First-principles data

Compound & Symmetry & System & Method & Remark & Result & experiment \\
\hline
BaRuRhP$_{2}$ & I$\bar{4}$m2 & - & hybrid DFT (HSE06) & - & bulk modulus 101 GPa & - \\
ordered Mg$_{0.75}$Zn$_{0.25}$O & P3m1 & ε_[0001] = +2%, uniaxial & PET-MAD-S 1.6 (machine-learned potential) & - & atomic volume 12.0 A^3/atom & - \\
TiZr2Zn3 & P4/mmm & - & DFT (LDA) & - & average DOS within approximately ±0.2 eV of the Fermi level 0.320 states/eV per atom & - \\
rubidium potassium rhenium oxide (RbK2ReO4) & I-4, #82 & under 15 GPa & DFT (PBEsol) & - & static ε$_{r}$ 6.4 & - \\
CuAlTe2 & I-42d & -1.5% biaxial strain in the (100) plane & MACE-MPA-0+D3(BJ) (machine-learned potential) & - & elastic strain energy 2.504 meV atom⁻¹; mean in-plane stress σ$_{∥}$ (positive = tensile) -0.999 GPa & - \\
ordered Sn$_{0.5}$Ge$_{0.25}$Si$_{0.25}$ & P$\bar{4}$m2 & - & DFT (r2SCAN) & doubtful: the gap is so narrow that the bands may be inverted & average electron effective mass 0.02 m_0 & - \\
PSF$_{3}$ & Pmn2$_{1}$ & pressurized to 1.5 GPa & HSE06+D3 & - & distance from phosphorus to the furthest atom in its first coordination sphere 1.536 angstrom & - \\
CaMnRhAs2 & F222 & - & DFT (r2SCAN) & - & atomic volume 17.5 A^3/atom & - \\
CdCN$_{2}$ & R$\bar{3}$m & - & DFT (r2SCAN) & - & atomic volume 13.3 A^3/atom & volume = 13.10 Å³/atom (diffraction) \\
Nb10MnRe & I4/mmm & - & MACE-MPA-0 (machine-learned potential) & - & atomic volume 17.3 A^3/atom & - \\
Pt$_{5}$Pd & Cmmm & strained +4.5% in shear between [001] and [100] & hybrid DFT (HSE06) & without LO-TO splitting & top zone-centre optical mode 213 cm⁻¹ & - \\
Mg$_{3}$ZnCd$_{2}$Cl$_{6}$ & C2/m & - & rVV10 & doubtful: it includes the strain energy of another functional's geometry & enthalpy of mixing ΔH$_{mix}$ from the R$\bar{3}$m end members MgCdCl$_{2}$ and MgZnCl$_{2}$ 0.054 meV atom⁻¹ & - \\
ordered BeMgS$_{0.5}$Te$_{1.5}$ & P$\bar{4}$m2 & - & DD-RSH-CAM & - & calculated min. direct gap 3.106 eV & - \\
Sc$_{2}$CuAgSn$_{2}$S$_{6}$ & Cm & ε_[100] = -1%, uniaxial & DFT (r2SCAN) & - & cell length a 13.38 angstrom; unit cell dimension b 3.799 angstrom; c 10.16 angstrom; crystallographic density D$_{x}$ 4.443 g/cc; mean nearest-neighbor separation 2.441 angstrom; shortest bond length from Cu to its first coordination sphere 2.279 angstrom & - \\
L12 CoPt$_{3}$ & - & ε$_{biax}$ = -3% in the (001) plane & DFT (PBEsol) & - & atomic volume 13.7 A^3/atom & unstrained CoPt3 (Pm-3m): volume = 14.06 Å³/atom (diffraction) \\
Sc$_{2}$SbBi & P6$_{3}$/mmc & - & BEEF-vdW & - & enthalpy of formation -0.77 eV/atom & - \\